Calculations on SrMg2PtGe (space group I4mm) with r2SCAN+rVV10 yield a density of states N(E) averaged over approximately EF ± 0.4 eV of 0.411 states/eV per atom. Calculations on W2Ru2Cu3Ni (space group Fmmm) with HSEsol yield a density of states N(E) averaged over approximately EF ± 0.4 eV of 0.499 states/eV per atom. With HSE06 hybrid DFT, we obtain for SnSb4Se7 (space group P2_1/m) a calculated maximum bandgap in the neighbourhood of the Fermi energy of 0.704 eV and a calculated gap between the highest occupied and lowest unoccupied levels of 0.704 eV. Calculations on a (11-20) slab of cadmium metastannate (CdSnO3) (space group R3c) (5.5 Å thick layer) with GAM yield a calculated min. direct gap of 1.010 eV. When bulk CdSnO3 (Pnma) is measured, the band gap is 3.0 eV (powder).